First-principles data

When tetragonal barium titanate (P4mm, No. 99) (-0.75% (100) biaxial strain) is calculated with rigid-ion Morse (force field) (remark: doubtful), the volume per atom is 12.7 Å³/atom. As measured, unstrained BaTiO3 (P4mm) has a volume of 12.86 Å³/atom (diffraction).
When In2PSb (P-4m2, No. 115) (ordered P-4m2 structure with 50% unlike-atom pairs) is calculated with PET-OMAD-S (machine-learned potential), the volume per atom is 29.7 Å³/atom.
We ran PBEsol on ZnTe (Cmcm) and found that its E_form is -0.14 eV/atom. Experiment gives ZnTe (F-43m) a formation enthalpy of -28.1 kcal/mol (298 K).
We ran PBE+U on ferric titanate (Fe2TiO5) (Cmcm, No. 63) and found that its maximum local spin moment is 4.300 μB.
When CdHgSSe (R3m, No. 160) is calculated with revPBE, the minimum optical phonon frequency ω_min at the Γ point (imaginary modes negative) is 30.17 cm⁻¹.
We ran r²SCAN+rVV10 on GaAlPBi (Pmm2, No. 25) and found that its volume per atom is 25.4 Å³/atom.
We ran PBEsol on TaTi3Si4 (Pmmm, No. 47) (under biaxial strain of +2.4% in the (100) plane, other dimensions fixed) and found that its electronic density of states near the Fermi level (within about 0.2 eV) is 0.589 states/eV per atom.
When YScN2 (P4/mmm, No. 123) is calculated with LDA, the elastic stiffness coefficient c44 is 146.8 GPa.
We ran HSE06 on a two-dimensional (2D) nanosheet of chromium ditelluride (CrTe2) (remark: doubtful: this k-mesh is coarse for a metal) and found that its work function Φ is 5.94 eV.
When HfWCN (P3m1, No. 156) is calculated with PET-OMat-S (machine-learned potential), the modulus of rigidity (Hill average) is 194.2 GPa, the Young's modulus (Voigt–Reuss–Hill average) is 479.0 GPa, the elastic stiffness coefficient c11 is 579.0 GPa, the elastic stiffness coefficient c12 is 153.7 GPa, the elastic stiffness coefficient c13 is 131.9 GPa and the elastic stiffness coefficient c33 is 708.3 GPa.
When cubic lanthanum aluminate (Pm-3m, No. 221) (-0.8% (001) biaxial strain) is calculated with LDA, the calculated minimum direct energy gap is 3.451 eV. When unstrained LaAlO3 (perovskite, R-3c) is measured, the band gap is 5.6 eV.
We ran PBEsol on HfZr3Se8 (Amm2) (remark: doubtful: it includes the strain energy of another functional's geometry) and found that its E_form is -1.05 eV/atom.